First-principles data

At the Meep, on r2SCAN level, SnInTa$_{4}$B$_{4}$ [P$\bar{6}$m2, No. 187] shows a dense-line contrast of the mask of 94.3 % and a two-pitch best-focus delta of the mask of 7.0 nm.

At the r2SCAN+rVV10 level, Cd$_{4}$Ba$_{9}$Sb$_{8}$Te [Pbam, No. 55] (temperature: 300) shows a Γ$_{4ph}$/Γ$_{total}$ of heat-carrying phonons at room temperature (r2SCAN, BTE) of 21.0 % and a MFP below which phonons contribute 50% of κ$_{lat}$ at room temperature (r²SCAN, BTE) of 6.5 nm.

According to r2SCAN with spin-orbit coupling, RuBi2Sb2I2 [Cm] has an energy gap from the r2SCAN meta-GGA with spin-orbit interaction of 0.60 eV.

At the DFT-r2SCAN level, Rh$_{3}$Ga$_{3}$InAu$_{7}$O$_{14}$ [R3, No. 146] shows a phonon thermal conductivity κ$_{ph}$ in the direction where it is highest, from the Boltzmann equation with r2SCAN at room temperature of 19.77 W/(m·K) and a bulk-normalised phonon thermal conductivity κ$_{ph}$/κ$_{ph}$,bulk at grain size d = 50 nm and T = 300 K (r2SCAN) of 36 %.

At the r2SCAN+rVV10 level, a (11$\bar{2}$3)-oriented BeLiP surface [R3m, No. 160] shows an E$_{surf}$ of 0.99 J/m2.

According to HSEsol, Rh$_{2}$GeSiTe$_{2}$ [P2$_{1}$, No. 4] has a cell volume per atom of 18.8 Å³/atom.

At the r2SCAN+rVV10 level, NF$_{7}$C [R3m, No. 160] shows a net spin moment of 0.00 Bohr magnetons per atom.

At the Meep, on r2SCAN level, IrNi$_{4}$Ta$_{2}$ [C2/m, No. 12] shows a wire-grid PER at 365 nm of 41.2 dB and a wire-grid transmittance T at λ = 365 nm of 65 %.

According to DFT-HSE06, YLaN$_{2}$ [R$\bar{3}$m, No. 166] has a cell volume per atom of 16.4 Å³/atom.

At the r2SCAN+rVV10 level, KAu8Ga14 [P-3m1] shows a shear elastic modulus of 12 GPa and an elastic modulus (E) of 33 GPa.

At the DFT-r2SCAN level, V7MnFe16Ga4Al4 [I4/mmm] shows a heat of formation of -0.16 eV atom⁻¹.

At the strained cells' stresses (r2SCAN) level, Bi$_{8}$Sn$_{2}$CuRh$_{9}$Zr$_{10}$ [P$\bar{4}$, No. 81] (temperature: 900, bands: hse06, carriers: electrons, doping: 19) shows a longitudinal modulus used as AMSET input of 207 GPa.

At the DFT-r2SCAN level, L12 CuNi$_{3}$ shows a density of 9.30 g/cm^3, a formation energy with respect to competing phases of 54 meV per atom, a cohesive energy (E$_{coh}$) of 4.41 eV atom⁻¹ and a total density of states (TDOS) at E$_{F}$ of 0.83 per eV per atom.

At the r2SCAN, harmonic level, MgO [P6$_{3}$/mmc, No. 194] shows a lowest Γ-point optical phonon frequency (r2SCAN, negative if imaginary) of 76 cm-1, a highest zone-centre mode frequency from r²SCAN, neglecting LO–TO splitting of 718 cm-1, a r2SCAN frequency of the softest cell-doubling mode (imaginary shown as negative) of 44 cm-1, a softest unstable phonon frequency calculated with the r2SCAN functional (negative, or 0 if there is none) of 0 cm-1, a highest phonon frequency calculated with r2SCAN of 720 cm-1 and a centre of gravity of the r²SCAN vibrational density of states of 400 cm-1. In the lab, MgO (rocksalt, Fm-3m) shows a highest zone-centre phonon of 396.5 cm⁻¹ (single crystal, 295 K, infrared reflectance).

According to DFT-r2SCAN, GaPON$_{2}$ [Cc, No. 9] (temperature: 300) has a κ$_{L}$,c(300 K) from DFT (r2SCAN) + phonon BTE of 30.31 W/(m·K).

According to DFT-r2SCAN, Ba$_{3}$RbO$_{2}$ [P2$_{1}$/m, No. 11] has a heat of formation of -1.81 eV atom⁻¹.